Computed values

## intermetallic Mg2Cu3Zn [P6_3/mmc, No. 194]
r²SCAN results
fully quasi-harmonic mean linear thermal expansivity at T = 300 K computed with r2SCAN: 18.0 10⁻⁶/K
degree of cancellation of the positive thermal expansivity contribution by negative-γ phonon modes at T = 300 K (r2SCAN meta-GGA): 0.00 %

## intermetallic ZrCu [P4/nmm, No. 129]
r²SCAN results
fully quasi-harmonic mean linear thermal expansivity at T = 300 K computed with r2SCAN: 10.4 10⁻⁶/K
degree of cancellation of the positive thermal expansivity contribution by negative-γ phonon modes at T = 300 K (r2SCAN meta-GGA): 0.00 %
CTE-mismatch stress per kelvin on a Si substrate (r2SCAN CTE): 1.40 MPa/K
experiment: ZrCu (amorphous): linear thermal expansion coefficient 8.2 10⁻⁶/K (298 K, thermoelastic internal friction peak)

## monoclinic Sr2SiO4
r²SCAN results
fully quasi-harmonic mean linear thermal expansivity at T = 300 K computed with r2SCAN: 11.9 10⁻⁶/K
degree of cancellation of the positive thermal expansivity contribution by negative-γ phonon modes at T = 300 K (r2SCAN meta-GGA): 0.00 %
lowest linear thermal expansion coefficient in any direction at 300 K (r2SCAN): -4.4 10⁻⁶/K
maximum directional CTE α_max (r2SCAN, 300 K): 27.0 10⁻⁶/K
r2SCAN thermal expansion anisotropy α_max − α_min over the three axes at 300 K: 31.4 10⁻⁶/K
thermal expansion coefficient along the axis of lowest expansion at 300 K calculated with r2SCAN: -4.4 10⁻⁶/K

## Mn2NiBe [P4/nmm]
r²SCAN results
fully quasi-harmonic mean linear thermal expansivity at T = 300 K computed with r2SCAN: 12.6 10⁻⁶/K
degree of cancellation of the positive thermal expansivity contribution by negative-γ phonon modes at T = 300 K (r2SCAN meta-GGA): 0.00 %
r2SCAN mismatch in average coefficient of linear thermal expansion at 300 K against a target of 21 × 10⁻⁶/K: 8.6 10⁻⁶/K

## FeSeS [Pmn21]
r2SCAN+rVV10 results
fully quasi-harmonic mean linear thermal expansivity at T = 300 K computed with r2SCAN: 8.6 10⁻⁶/K
degree of cancellation of the positive thermal expansivity contribution by negative-γ phonon modes at T = 300 K (r2SCAN meta-GGA): 0.00 %

## NiGe2O6 [P4_2/mnm, No. 136]
r²SCAN results
fully quasi-harmonic mean linear thermal expansivity at T = 300 K computed with r2SCAN: 5.5 10⁻⁶/K
degree of cancellation of the positive thermal expansivity contribution by negative-γ phonon modes at T = 300 K (r2SCAN meta-GGA): 0.00 %
phonon thermal conductivity divided by linear expansion coefficient at 300 K from r2SCAN: 6.63 MW/m

## Dy8CP6 [Fm-3m]
r²SCAN results
fully quasi-harmonic mean linear thermal expansivity at T = 300 K computed with r2SCAN: 8.4 10⁻⁶/K
degree of cancellation of the positive thermal expansivity contribution by negative-γ phonon modes at T = 300 K (r2SCAN meta-GGA): 0.00 %
r2SCAN thermal pressure coefficient in the high-temperature limit: 2.26 MPa/K

## sillimanite (Al2SiO5) [Pnma]
r²SCAN results
fully quasi-harmonic mean linear thermal expansivity at T = 300 K computed with r2SCAN: 3.0 10⁻⁶/K
degree of cancellation of the positive thermal expansivity contribution by negative-γ phonon modes at T = 300 K (r2SCAN meta-GGA): 14 %
phonon thermal conductivity divided by linear expansion coefficient at 300 K from r2SCAN: 6.30 MW/m
experiment: linear thermal expansion coefficient 6.58 10⁻⁶/K (sillimanite, 293 K)

## BeBO3 [P21/c]
r²SCAN results
fully quasi-harmonic mean linear thermal expansivity at T = 300 K computed with r2SCAN: 1.3 10⁻⁶/K
degree of cancellation of the positive thermal expansivity contribution by negative-γ phonon modes at T = 300 K (r2SCAN meta-GGA): 67 %
Young's modulus × (r2SCAN average linear CTE at 300 K)²: 0.2 J/(m³ K²)

## LaSbSiO6 [P6_322, No. 182]
r²SCAN results
fully quasi-harmonic mean linear thermal expansivity at T = 300 K computed with r2SCAN: 4.1 10⁻⁶/K
degree of cancellation of the positive thermal expansivity contribution by negative-γ phonon modes at T = 300 K (r2SCAN meta-GGA): 3 %
phonon thermal conductivity divided by linear expansion coefficient at 300 K from r2SCAN: 2.71 MW/m

## PON [I4_1/a, No. 88]
r²SCAN results
fully quasi-harmonic mean linear thermal expansivity at T = 300 K computed with r2SCAN: 5.0 10⁻⁶/K
degree of cancellation of the positive thermal expansivity contribution by negative-γ phonon modes at T = 300 K (r2SCAN meta-GGA): 32 %

## RhB [P63/mmc]
r²SCAN results
fully quasi-harmonic mean linear thermal expansivity at T = 300 K computed with r2SCAN: 8.3 10⁻⁶/K
degree of cancellation of the positive thermal expansivity contribution by negative-γ phonon modes at T = 300 K (r2SCAN meta-GGA): 0.00 %
thermal expansion mismatch (r2SCAN mean αL over 300–1000 K vs. 8 × 10⁻⁶/K): 1.3 10⁻⁶/K

## Lu2Si2O7 [C2/m]
r²SCAN results
fully quasi-harmonic mean linear thermal expansivity at T = 300 K computed with r2SCAN: 2.0 10⁻⁶/K
degree of cancellation of the positive thermal expansivity contribution by negative-γ phonon modes at T = 300 K (r2SCAN meta-GGA): 34 %
relaxation strength for thermoelastic damping (TED) at 300 K from r2SCAN: 0.73 parts per thousand
experiment: linear thermal expansion coefficient 5.4 10⁻⁶/K (polycrystal, 295 to 1523 K, dilatometry up to 1250 °C)

## chromium nickel antimonide (CrNiSb2) [P-3m1, No. 164]
r²SCAN results
fully quasi-harmonic mean linear thermal expansivity at T = 300 K computed with r2SCAN: 13.8 10⁻⁶/K
degree of cancellation of the positive thermal expansivity contribution by negative-γ phonon modes at T = 300 K (r2SCAN meta-GGA): 0.00 %
r2SCAN mismatch in average coefficient of linear thermal expansion at 300 K against a target of 21 × 10⁻⁶/K: 8.2 10⁻⁶/K

## Mg7Be5Si6O24 [P1]
r²SCAN results
fully quasi-harmonic mean linear thermal expansivity at T = 300 K computed with r2SCAN: 2.1 10⁻⁶/K
degree of cancellation of the positive thermal expansivity contribution by negative-γ phonon modes at T = 300 K (r2SCAN meta-GGA): 38 %
relaxation strength for thermoelastic damping (TED) at 300 K from r2SCAN: 0.69 parts per thousand

## barium magnesium fluoride (BaMgF4) [Cmc2_1, No. 36]
r²SCAN results
fully quasi-harmonic mean linear thermal expansivity at T = 300 K computed with r2SCAN: 18.7 10⁻⁶/K
degree of cancellation of the positive thermal expansivity contribution by negative-γ phonon modes at T = 300 K (r2SCAN meta-GGA): 1 %
r2SCAN mismatch in average coefficient of linear thermal expansion at 300 K against a target of 17 × 10⁻⁶/K: 0.4 10⁻⁶/K